Calculated properties

compound & space group & case & functional & remark & result & expt. \\
\hline
tetragonal Sr$_2$CdAg$_4$Ga$_3$ & P$\bar{4}$m2 & - & OFR2 & - & average DOS within approximately ±0.4 eV of the Fermi level 0.517 states/eV per atom & - \\
TaNb2W5 & Cmcm & - & SOGGA & - & average DOS within approximately ±0.4 eV of the Fermi level 0.536 states/eV per atom & - \\
tetragonal SrAg$_2$GaS$_4$(100) surface & I$\bar{4}$2m & t$_{film}$ = 16.8 Å & DFT (PBEsol) & doubtful: the cells may differ in a second way, such as a distortion that only some of them made, so their differences needn't come from the stated change & average DOS within approximately ±0.2 eV of the Fermi level 0.371 states/eV per atom & - \\
NbSi2C3 & Imm2 & - & v2-sregTM & - & average DOS within approximately ±0.2 eV of the Fermi level 0.396 states/eV per atom & - \\
hexagonal MgCuP & P6$_3$mc & - & HSE06 hybrid DFT & - & lattice parameter a 3.983 Å; unit-cell parameter c 6.575 Å; density 4.369 g/cm^3; avg. NN distance r$_{NN}$ 2.476 Å; separation of the closest pair of atoms 2.395 Å & - \\
cubic Cu$_3$AsS$_4$ & P$\bar{4}$3m & - & BEEF-vdW & - & average DOS within approximately ±0.4 eV of the Fermi level 0.395 states/eV per atom & - \\
triclinic potassium trichloride & P$\bar{1}$ & I-on-Cl substitution (4-fold site), substitution level 1/24 & DFT (PBEsol) & - & energy of substitution -0.35 eV & - \\
hexagonal Ba$_2$Sr$_3$In$_5$Sn & P$\bar{6}$m2 & neutral missing Sr atom (5-fold site), 33-atom supercell, referenced to the pure elements & PET-OMAD-S (machine-learned potential) & - & defect formation energy 1.99 eV & - \\
trigonal SrNi$_2$F$_6$ & P$\bar{3}$1m & - & HSE06 hybrid DFT & - & lattice parameter a 5.275 Å; unit-cell parameter c 5.237 Å; density 4.197 g/cm^3; avg. NN distance r$_{NN}$ 2.061 Å; separation of the closest pair of atoms 2.013 Å & - \\
tetragonal uranium palladium germanide (UPd₂Ge₂) & I4/mmm & - & HSE06 hybrid DFT & not the ground state & average DOS within approximately ±0.2 eV of the Fermi level 0.599 states/eV per atom; spin polarisation near the Fermi level 9.94 %; largest atomic spin magnetic moment 2.547 Bohr magnetons & ordered moment = 1.97 μB (powder, for U, 4.2 K, neutron diffraction) \\
Al2BP2As & P3m1 & - & DFT (PBEsol) & - & harmonic mean of the directional hole effective masses 0.281 mₑ; modulus of rigidity (Hill average) 54.62 GPa; E$_{Hill}$ 137.3 GPa; second-order elastic constant C$_{11}$ 167.2 GPa; second-order elastic constant C$_{12}$ 50.50 GPa & - \\
VRuRhZn & F-43m & (110) surface, 8.4 Å film & r2SCAN+SOC & - & average DOS within approximately ±0.2 eV of the Fermi level 0.674 states/eV per atom & - \\